Simulation summary

1. Ta3Ti3C4Si2 [P3m1, #156], neutral C vacancy defect (site 3 of 4), 48-atom supercell: PBE density of states within about 0.4 eV of the Fermi energy 0.409 states/eV per atom
2. V2H [I41/amd], N substituting for H, 25% N: PBE density of states within about 0.4 eV of the Fermi energy 0.572 states/eV per atom
3. ordered CdSe0.5S0.5 [P-4m2, #115]: PBEsol θD from the mean sound velocity 198.2 K
4. SrPtIn2 [Cmcm]: PBE unit-cell parameter a 4.536 angstrom, b 11.09 angstrom, lattice parameter c 8.017 angstrom, calculated density 8.437 g/cm³, mean nearest-neighbour (NN) spacing 2.896 angstrom, smallest interatomic separation 2.819 angstrom [experimental value: a = 4.475, b = 10.91, c = 7.876 Å (powder, X-ray diffraction, on the paper's own axes)]
5. Al3Pd4Si [R3, #146]: PBE unit-cell parameter a 6.950 angstrom, lattice parameter c 8.361 angstrom
6. Ni (111), d_slab = 16.2 Å: PBE E_vac − EF 5.03 eV [experimental value: work function = 5.36 eV (fcc, (111) face)]
7. defect chalcopyrite ZnGa2Te4 [I-4]: PET-OMAD-S (machine-learned potential) cell volume per atom 29.5 Å³/atom
8. Nb2CP MAX phase: r2SCAN+rVV10 density of states within about 0.4 eV of the Fermi energy 0.327 states/eV per atom